Calculated properties

AgO6V2Y (Pmn2_1, no. 31) was studied in PBE+U, where its max. atomic spin moment m_s equals 1.020 μ_B.
Within GGA-PBE, CCo2FeW3 (Fd-3m, no. 227) is found to have a max. atomic spin moment m_s of 1.950 μ_B.
Within GGA-PBE, CoIn8Y2 (P4/mmm, no. 123) is found to have a max. atomic spin moment m_s of 0.000 μ_B.
Within r²SCAN, Be3CoF9K (P-6c2, no. 188) is found to have a max. atomic spin moment m_s of 2.780 μ_B.
Within LDA, rhombohedral BiFeO3 (R3c, no. 161) is found to have a max. atomic spin moment m_s of 3.860 μ_B. In the lab, it shows an ordered moment of 3.75 μB (R3c, for Fe).
CrF10Mg2Mn (P2_1/c, no. 14) was studied in PBE+U, where its max. atomic spin moment m_s equals 3.830 μ_B.
Eu3O4Sr (Pm-3m, no. 221) (on the lattice of BaEu3O4) was studied in HSE, where its max. atomic spin moment m_s equals 6.802 μ_B.
Within LDA (VWN), CHfNV (P4/mmm, no. 123) (remark: doubtful) is found to have a max. atomic spin moment m_s of 0.000 μ_B.
ScMnP (I41md) was studied in GGA-PBE, where its max. atomic spin moment m_s equals 2.440 μ_B.
HfNbO8Ti2 (Cmm2, no. 35) (at 10 GPa) was studied in GGA-PBEsol, where its max. atomic spin moment m_s equals 0.195 μ_B.
Within GGA-PBE, FeI3O9 (P6_3, no. 173) (+1.6% uniaxial strain along [0001]) (remark: not the ground state; doubtful) is found to have a max. atomic spin moment m_s of 3.972 μ_B and a strain energy per atom of 0.120 meV/atom. Experimentally, unstrained FeI3O9 (P63) has an ordered moment of 4.08 μB (for Fe, 1.6 K, neutron powder diffraction).
Within PBE+U, hexagonal CsF3Mn (P6_3/mmc, no. 194) is found to have a max. atomic spin moment m_s of 4.670 μ_B. Experiment gives CsF3Mn (Pm-3m) an ordered moment of 4.77 μB (for Mn, 10 K, neutron powder diffraction).
tetragonal O7Ru2Sr3 (-3% uniaxial strain along [110]) was studied in GGA-PBEsol (remark: doubtful), where its max. atomic spin moment m_s equals 0.553 μ_B and its strain energy per atom equals 1.533 meV/atom.
CrAl3O6 (R3) (at 3 GPa) was studied in GGA-PBE, where its max. atomic spin moment m_s equals 2.376 μ_B.
B2 ErZn was studied in GGA-PBEsol, where its max. atomic spin moment m_s equals 2.389 μ_B.
CrF6K3 (Fm-3m, no. 225) was studied in AM05, where its max. atomic spin moment m_s equals 2.834 μ_B.
BFe2Mo4 (Fd-3m, no. 227) was studied in GGA-PBE, where its max. atomic spin moment m_s equals 1.840 μ_B.
ordered TiCl1.5I1.5 (Amm2, no. 38) (+1% uniaxial strain along [100]) was studied in optB88-vdW, where its max. atomic spin moment m_s equals 0.001 μ_B.
Within r²SCAN, AsCoO7Y2 (Imma, no. 74) is found to have a max. atomic spin moment m_s of 2.990 μ_B.
Within PBE+U, Br9Cs3Gd2 (R-3c, no. 167) is found to have a max. atomic spin moment m_s of 6.860 μ_B.
Within HSE, Se4VW (Cmmm, no. 65) is found to have a max. atomic spin moment m_s of 1.700 μ_B.
FeGaSn (Cmce, no. 64) was studied in GGA-PBE, where its max. atomic spin moment m_s equals 2.160 μ_B.
Within B3LYP, CdCl2-type Cl2Ni (-3% biaxial strain in the (0001) plane) is found to have a max. atomic spin moment m_s of 1.569 μ_B. Measurements on unstrained Cl2Ni (CdCl2 type, R-3m) find an ordered moment of 2.11 μB (for Ni).
Within GGA-PBE, AlCo2Lu6 (Immm, no. 71) is found to have a max. atomic spin moment m_s of 0.000 μ_B.